[PBEsol] sodium lithium niobium oxide NaLiNb2O6 (R3), H substituting for O (HO) (4-fold site), 1 in 24: substitutional energy = 4.5 eV
[PBE0@PBE] BN (Fmm2), sheet, 1 layer: theoretical band gap = 6.3 eV; vs expt.: BN (hexagonal, P63/mmc): band gap = 5.9 eV (monolayer, 298 K, approximate value)
[PBEsol] KOSY (Pmm2), neutral vacant K site (VK), 32-atom cell: net μ_spin per cell = 0.999 μ_B, largest atomic spin magnetic moment = 0.255 μ_B
[PBE] tantalum tungsten silicide TaWSi4 (Cmmm), (010)-oriented surface, 8.0 Å film: vacuum work function = 4.4 eV
[r2SCAN] Ti3WAl8 (Amm2), neutral Al vacancy (next to 8 Al, 2 Ti and 2 W), 36-atom cell, from the pure elements: formation energy E_f = 1.5 eV
[r2SCAN] Pd (Fm-3m), (111) surface, 9.1 Å film: vacuum work function = 5.3 eV; vs expt.: work function = 5.55 eV ((111) face)
[revPBE+D3] AsGa2InSb2 (P3m1), (11-20)-oriented surface, 8.6 Å film: valence band maximum below the vacuum level = 4.4 eV
[PBEsol] HfMoFe4 (P63mc) (remark: doubtful): V/N = 12 Å³ per atom
[r2SCAN+D3(BJ)] Mo2SSe7Ta2 (P3m1): average DOS within approximately ±0.4 eV of the Fermi level = 0.342 states/eV per atom
[r2SCAN+SOC] ClP7Th3Y (P1), close pair (remark: doubtful: it includes the strain energy of another functional's geometry): energy of the pair relative to the two isolated defects = 0.636 eV
[PW91] iridium cobalt silicide IrCoSi2 (P2_1), (001)-oriented surface, 13.7 Å film: vacuum work function = 4.6 eV
[vdW-DF] CsCrCl3 (C2/m) (remark: not the ground state): magnetic moment per atom = 0.8 μB per atom
[MACE-MPA-0 (machine-learned potential)] AlAs6In7P2 (Pm): formation energy per atom = -0.3 eV per atom
[PBE] europium strontium oxide EuSrO2 (P4/mmm) (remark: doubtful): average DOS within approximately ±0.2 eV of the Fermi level = 0.414 states/eV per atom, spin polarization near the Fermi level = 87.82 %
[PBEsol] intermetallic Mn2ZnAl (P4/mmm), (110)-oriented surface, 7.7 Å film: E_surf = 2.1 J/m^2
[PBE+D3(BJ)] eta2-AlCu (C2/m), Sn substituting for Al (SnAl) (next to 6 Al and 6 Cu), 20% Sn: average DOS within approximately ±0.4 eV of the Fermi level = 0.250 states/eV per atom